Simulation summary

At the PET-OMAD-S (machine-learned potential) level, tetragonal Pb<sub>6</sub>CdTe<sub>7</sub> in I4/mmm, #139 (remark: without LO-TO splitting) shows a top zone-centre optical mode of 125 cm-1.
According to PBEsol, cubic Cd<sub>3</sub>In in Pm-3m, #221 (remark: without LO-TO splitting) has a top zone-centre optical mode of 122 cm-1.
According to r²SCAN, tetragonal AgCuCdSiTe<sub>4</sub> in I-4, #82 (remark: without LO-TO splitting) has a top zone-centre optical mode of 345 cm-1.
At the PBEsol level, HfTi3C2 in Pm (remark: without LO-TO splitting) shows a top zone-centre optical mode of 659 cm-1.
According to MACE-MPA-0 (machine-learned potential), tetragonal Ru<sub>3</sub>Zn in P4/mmm, #123 (in the Co<sub>3</sub>Zn lattice) (remark: without LO-TO splitting) has a top zone-centre optical mode of 368 cm-1.
According to r²SCAN, monoclinic Cr<sub>2</sub>InGaO<sub>6</sub> in Pm, #6 (remark: doubtful: the cells may differ in a second way, such as a distortion that only some of them made, so their differences needn't come from the stated change; without LO-TO splitting) has a top zone-centre optical mode of 746 cm-1.
At the r²SCAN level, cubic CaLiLuIn in F-43m, #216 (remark: without LO-TO splitting) shows a top zone-centre optical mode of 273 cm-1.
At the PBEsol level, monoclinic Cs<sub>3</sub>RbPd<sub>2</sub>Te<sub>4</sub> in C2, #5 (under an applied pressure of 1 GPa) (remark: without LO-TO splitting) shows a top zone-centre optical mode of 207 cm-1.
In the lab, InN (F-43m) shows a highest zone-centre phonon of 457 cm⁻¹ (film, Raman scattering). At the PBEsol level, InN in F-43m (-4.5% biaxial strain in the (110) plane) (remark: without LO-TO splitting) shows a top zone-centre optical mode of 495 cm-1.
At the MACE-MPA-0 (machine-learned potential) level, monoclinic Ti<sub>2</sub>Au<sub>3</sub> in C2/m, #12 (remark: without LO-TO splitting) shows a top zone-centre optical mode of 199 cm-1.
According to PBEsol, monoclinic Na<sub>3</sub>Ag<sub>2</sub>AuF<sub>6</sub> in C2/m, #12 (remark: without LO-TO splitting) has a top zone-centre optical mode of 518 cm-1.
At the PET-OMAD-S (machine-learned potential) level, monoclinic Hg<sub>4</sub>S<sub>2</sub>SeTe in Cm, #8 (remark: without LO-TO splitting) shows a top zone-centre optical mode of 204 cm-1.
At the PBEsol level, ZnBiO2I in I4mm (remark: without LO-TO splitting) shows a top zone-centre optical mode of 489 cm-1.
According to HSE06, anti-CdI2-type Ti<sub>2</sub>O (+1% strain applied along the [1-100] axis) (remark: without LO-TO splitting) has a top zone-centre optical mode of 503 cm-1.
At the HSE06 level, rhombohedral Pd<sub>5</sub>In in R32, #155 (remark: without LO-TO splitting) shows a top zone-centre optical mode of 202 cm-1.
At the MACE-MPA-0 (machine-learned potential) level, monoclinic LuGaSe<sub>2</sub> in Pm, #6 (remark: doubtful; without LO-TO splitting) shows a top zone-centre optical mode of 201 cm-1.
According to PET-MAD-S 1.6 (machine-learned potential), hexagonal TiAl<sub>2</sub> in P6<sub>2</sub>22, #180 (remark: without LO-TO splitting) has a top zone-centre optical mode of 364 cm-1.
At the LDA level, hexagonal BaPt<sub>3</sub>Ag<sub>2</sub> in P6/mmm, #191 (remark: without LO-TO splitting) shows a top zone-centre optical mode of 225 cm-1.
At the HSE06 level, YCoAl5 in P4/mmm (+3% uniaxial strain along [100]) (remark: without LO-TO splitting) shows a top zone-centre optical mode of 400 cm-1.
According to SevenNet-l3i5 (machine-learned potential), trigonal Hf<sub>3</sub>VP<sub>4</sub> in P3m1, #156 (in the Hf<sub>3</sub>TiP<sub>4</sub> lattice) (remark: without LO-TO splitting) has a top zone-centre optical mode of 343 cm-1.
According to PET-OMAD-S (machine-learned potential), tetragonal SnSi<sub>5</sub> in I-4m2, #119 (remark: without LO-TO splitting) has a top zone-centre optical mode of 472 cm-1.
At the r²SCAN level, monoclinic Ca<sub>3</sub>MgPAsI<sub>2</sub> in Pm, #6 (remark: without LO-TO splitting) shows a top zone-centre optical mode of 300 cm-1.
At the r²SCAN level, Bi4Se3O4 in Amm2 (-3.6% biaxial strain in the (010) plane) (remark: without LO-TO splitting) shows a top zone-centre optical mode of 426 cm-1.
At the PBEsol level, orthorhombic Y<sub>2</sub>NiSi in Amm2, #38 (in the Y<sub>2</sub>IrSi lattice) (remark: without LO-TO splitting) shows a top zone-centre optical mode of 303 cm-1.